compound & case & lab value & functional & calculated bandgap energy [eV] \\
\hline
wurtzstannite Cu$_{2}$MnGeS$_{4}$ & shear strain of +4.5% between the [001] and [100] directions & unstrained Cu2MnGeS4 (orthorhombic wurtz-stannite, Pmn21): band gap = 2.21 eV (powder, diffuse reflectance UV-vis-NIR) & PBE & 0.26 \\